- α-Si3N4 (P31c), -0.8% biaxial strain in the (0001) plane: GGA-PBEsol calculated E$_{g}$^dir 4.767 eV [measured: unstrained Si3N4 (P31c): optical gap = 5.6 eV (powder, diffuse reflectance edge)]
- ScBi2TiO6 (R3): GGA-PBE ρ$_{calc}$ 7.604 g cm⁻³, average nearest-neighbor distance 2.085 angstrom, length of lattice vector a 5.801 angstrom, c-axis lattice parameter 13.64 angstrom, average nearest-neighbor distance at the 6-coordinate Ti site 2.051 angstrom
- CoSnF6 (Fm-3m): r2SCAN+rVV10 net spin moment 0.38 μB per atom
- As2 S3, nanosheet, using the As$_{2}$Se$_{3}$ cell parameters: LDA calculated energy band gap 0.65 eV
- In1 N4 Sc2 Y1 (P2/m), under uniaxial strain of +1% in the [001] direction: GW (G₀W₀@PBE) calculated energy band gap 1.49 eV
- B2 TiAu: GGA-PBE calculated energy band gap 0.00 eV
- ordered InSe$_{0.75}$S$_{0.25}$ (Pm-3m): GGA-PBEsol lowest zone-centre optic mode frequency (negative when imaginary) 34.28 cm⁻¹
- cubic SrZrO$_{3}$ (Pm-3m), P = 3 GPa: GGA-PBEsol length of lattice vector a 4.110 angstrom, ρ$_{calc}$ 5.427 g cm⁻³, average nearest-neighbor distance 2.225 angstrom, minimum first-shell distance around Sr 2.906 angstrom, longest center-to-vertex distance in the Sr coordination polyhedron 2.906 angstrom, ΔV/V$_{0}$ -1.737 % [measured: SrZrO3 (cubic perovskite, Pm-3m) at ambient pressure: a = 4.154 Å (high-temperature phase, stable above 1360 K); SrZrO3 (cubic, Pm-3m) at ambient pressure: density = 5.48 g/cm³ (theoretical (X-ray) density)]
- SnSbBr (P3m1): rVV10 (remark: doubtful: it relaxed to a cell whose proportions differ from the given one's by over 8%) calculated energy band gap 0.00 eV
- ordered Hf$_{0.75}$Ti$_{0.25}$O$_{2}$ (P-4m2): r²SCAN calculated E$_{g}$^dir 2.664 eV
- SrPtAs (P63/mmc), -3.6% uniaxial strain along [1-100]: r²SCAN V/N 23.5 Å³/atom
- Cl8 I3 Sb1 (P-1), under uniaxial strain of +1% in the [100] direction: HSE06@PBE calculated E$_{g}$^dir 1.890 eV
- ordered Cd$_{0.5}$Zn$_{0.5}$O (P3m1): GGA-PBE energy relative to the P-4m2 phase 17.55 meV/atom
- Nb1 Te4 W1, nanosheet, uniaxially strained by +3% along a shortest lattice vector, transverse dimensions unchanged: LDA average nearest-neighbor distance 2.721 angstrom, z$_{max}$ − z$_{min}$ of the atomic positions 3.775 angstrom, minimum first-shell distance around W 2.691 angstrom, longest center-to-vertex distance in the W coordination polyhedron 2.740 angstrom
- Mo1 N2 Zr1 (P-3m1), under uniaxial strain of +2% in the [0001] direction: WC mean density of states in a window of roughly ±0.2 eV centred on E$_{F}$ 0.291 states/eV per atom
- Ir1 Ru4 (P-3m1): CHGNet 0.3.0 (machine-learned potential) V/N 14.1 Å³/atom
- ZrGeO4 (P21): SevenNet-l3i5 (machine-learned potential) (remark: doubtful) lowest zone-centre optic mode frequency (negative when imaginary) 119.2 cm⁻¹
- GaAlN2 (Pna21): LDA (remark: doubtful: it includes the strain energy of another functional's geometry) energy relative to the P2/m phase -256.7 meV/atom
- As1 In6 P4 Sb1 (Pm): PET-MAD-S 1.6+D3(BJ) (machine-learned potential) V/N 27.1 Å³/atom
- hexagonal MoTe$_{2}$: rev-vdW-DF2 length of lattice vector a 3.534 angstrom, c-axis lattice parameter 14.06 angstrom, ρ$_{calc}$ 7.666 g cm⁻³, average nearest-neighbor distance 2.731 angstrom, minimum first-shell distance around Mo 2.731 angstrom, longest center-to-vertex distance in the Mo coordination polyhedron 2.731 angstrom [measured: a = 3.53, c = 13.96 Å (2H), density = 7780 kg/m³, or 7.78 g/cm³]
- Ga2 La1 Ni1 (Cmmm), +1.5% (001) biaxial strain: LDA longest center-to-vertex distance in the Ni coordination polyhedron 2.514 angstrom, ε$_{⊥}$ (normal to the (001) plane) -1.208 %
- Al7 Pt4 Ti2 V2 (I4/mmm): GGA-PBE length of lattice vector a 13.45 angstrom, c-axis lattice parameter 5.313 angstrom
- S1 Se5 Ti1 Zr2 (Cm): r2SCAN+D3(BJ) length of lattice vector a 13.76 angstrom, lattice parameter b 3.691 angstrom, c-axis lattice parameter 8.792 angstrom, ρ$_{calc}$ 5.080 g cm⁻³, average nearest-neighbor distance 2.577 angstrom, cell angle beta (conventional cell) 105.8 deg
- Hf3 O8 Sn1 (P-43m): LDA V/N 10.6 Å³/atom
- In1 N1 P1 Sc1 (P3m1): GGA-PBEsol calculated E$_{g}$^dir 0.914 eV
- B1 C2 Ni6 (P-62m): MACE-MPA-0 (machine-learned potential) formation enthalpy 0.17 eV per atom
- Al4SbAs3 (Pmm2): PET-OMat-S (machine-learned potential) bulk modulus B 62 GPa
- SnSi2Ge3 (Imm2), +2.4% biaxial strain in the (001) plane: HSE calculated E$_{g}$^dir 1.110 eV
- SbVAs2Cl2 (P3m1, trigonal), using the SbNbAs2Cl2 cell parameters: PBE+D3(BJ) average nearest-neighbor distance 2.661 angstrom, average nearest-neighbor distance at the 6-coordinate V site 2.524 angstrom
- HfWSiC (Pmmm): GGA-PBE mean density of states in a window of roughly ±0.2 eV centred on E$_{F}$ 0.558 states/eV per atom, G$_{H}$ 64.22 GPa, Young's modulus (Voigt–Reuss–Hill average) 171.6 GPa, polycrystalline Poisson's ratio ν (Hill average) 0.336, isotropic aggregate V$_{P}$ 4.757 km s⁻¹, speed of sound (shear waves, polycrystal) 2.362 km s⁻¹
- F8 K1 Sc1 Zn2 (Cm): GGA-PBE length of lattice vector a 15.83 angstrom, lattice parameter b 3.861 angstrom, c-axis lattice parameter 5.649 angstrom, ρ$_{calc}$ 3.530 g cm⁻³, average nearest-neighbor distance 2.035 angstrom, cell angle beta (conventional cell) 92.15 deg
- ZrTa7Si8 (Pmmm): GGA-PBEsol formation enthalpy -0.34 eV per atom